Simulation summary

Hf5S4Se6 [P-1], sulfur-site arsenic (site 2 of 2), 1 out of 8
functional: HSE06+D3(BJ)
theoretical widest gap near the Fermi level: 1.003 eV
theoretical gap between filled and empty levels: 0.000 eV
experiment: undoped HfS0.8Se1.2 (alloy, CdI2-type layered hexagonal, P-3m1): band gap 1.54 eV (300 K, optical absorption)

Te2SeO7 [Pmn2_1], ultrathin sheet, 2-layer slab
functional: SevenNet-l3i5+D3(BJ) (machine-learned potential)
cleavage energy: 0.7 J/m2

PtNi3Al4 [I4/mmm], neutral aluminum vacancy, 32-atom supercell
functional: r2SCAN+rVV10
density of states within about 0.4 eV of the Fermi level: 0.452 states/eV per atom

Ta6Nb5 [C2/m], (001) slab, 6.2 Å thin film
functional: DFT-r2SCAN
surface energy: 2.8 J/m2

HfZr2AuN [P4/mmm]
functional: PET-OMat-S (machine-learned potential)
volume: 17 Å³/atom

Fe3Co2Pt7Ni2 [P4/mmm]
functional: PET-OMat-S (machine-learned potential)
elastic constant C44: 108.1 GPa
Poisson's ratio (Hill average): 0.274

ScSbS3 [P21/m]
functional: rev-vdW-DF2
mean electron mass: 0.81 m_e

K2NaGaAs2, (010)-oriented film, about 7 Å thick, with rubidium in place of the outermost potassium
functional: DFT-HSE06
theoretical smallest direct gap: 1.036 eV

Cs2SeO3 [P-3m1]
functional: DFT-PBEsol
remark: doubtful
mean electron mass: 2.15 m_e

Y3RhGa3Si2 [P-62m]
functional: DFT-r2SCAN
volume: 19 Å³/atom

MoNi2Cu [P4/mmm], nickel-site cobalt, 1 out of 16
functional: HISS
density of states within about 0.4 eV of the Fermi level: 0.431 states/eV per atom

1T-PtS2, platinum-site iron, 1 out of 9
functional: rVV10
remark: doubtful: the moment doesn't fit the electron count, so bands are partly filled on this k-mesh
net spin moment of the cell: 1.471 μB
largest spin moment on one atom: 1.335 μB

Pb3GeSn8S8Te2Se2 [Cm]
functional: DFT-PBEsol
theoretical band gap: 0.3 eV

CdSiP2 chalcopyrite
functional: vdW-DF2
hole mass (harmonic mean over directions): 0.231 m_e
experiment: hole mass 0.7 m_e (chalcopyrite)

2H-VS2 [P6_3/mmc], vanadium-site scandium, 1 out of 8
functional: vdW-DF-C09
density of states within about 0.4 eV of the Fermi level: 0.644 states/eV per atom
spin polarisation near the Fermi level: -7.27 %
net spin moment of the cell: 2.385 μB
largest spin moment on one atom: 0.624 μB

InGa4As5 [Cm], arsenic-site germanium (site 4 of 5), 1 out of 15
functional: vdW-DF3-opt2
theoretical gap between filled and empty levels: 0.000 eV